DFT results

LaGeBi (Cmcm) by r2SCAN+rVV10 -> computed band gap 0.0 eV
Cs2ZrBr4Cl2 (C2/m) by HSE -> computed band gap 4.0 eV
AlPd₁₂La₃ (P4/mmm) by r²SCAN -> computed band gap 0.0 eV
K6SrI8 (Fm-3m) by HSE -> computed band gap 5.1 eV
FeLa₄Cl₅ (C2/m) by HSE -> computed band gap 0.0 eV
Sn₃BaS₄ (Pm) by HSE -> computed band gap 1.3 eV
Sn(SCN)2 (P-1) by HSE -> computed band gap 3.2 eV; vs experiment: optical gap 3.37 eV (powder, diffuse reflectance)
C₁₀H₁₀Cl₄OTi₂ (P2₁/c) by HSE -> computed band gap 3.4 eV